Calculations on IrCo2Al6 (P4/mmm) (at 4 GPa) with DFT-r2SCAN yield a density of states within about 0.2 eV of the Fermi level of 0.389 states/eV per atom.
Calculations on AlSe4Ta4Te4 (F-43m) with MACE-MPA-0 (machine-learned potential) yield a formation energy of -0.6 eV per atom.
Calculations on rutile F2Zn with DFT-r2SCAN yield a theoretical band gap of 4.3 eV. As measured, F2Zn (P42/mnm) has a band gap of 7.0 eV.
Calculations on BaNi2O8P2 (R-3) (biaxially strained by +1.5% in the (10-10) plane, cell otherwise fixed) with DFT-r2SCAN yield a largest spin moment on one atom of 1.692 μB. When unstrained BaNi2O8P2 (R-3) is measured, the ordered moment is 2 μB (for Ni, 4.2 K, neutron diffraction).
With DFT-r2SCAN, we obtain for ordered Ge0.5Si0.5O2 (P321) (pressurized to 3 GPa) a hole mass (harmonic mean over directions) of 2.090 m_e.
With DFT-PBE, we obtain for CLa6Mg15Mn8 (Fm-3m) a largest spin moment on one atom of 3.960 μB.
Calculations on ordered W0.5Mo0.5S2 (P-6m2) with PBE+D3(BJ) yield a lattice constant a of 3.150 Å, a lattice constant c of 12.10 Å, a density of 6.516 g/cm³, a mean distance to the nearest neighbour of 2.403 Å, a shortest distance from Mo to its first shell of neighbours of 2.400 Å and a longest distance from Mo to its first shell of neighbours of 2.400 Å.
Calculations on half-Heusler NiSbSc with MACE-MPA-0 (machine-learned potential) yield a lowest optical phonon at the zone centre (negative if imaginary) of 197.7 cm⁻¹.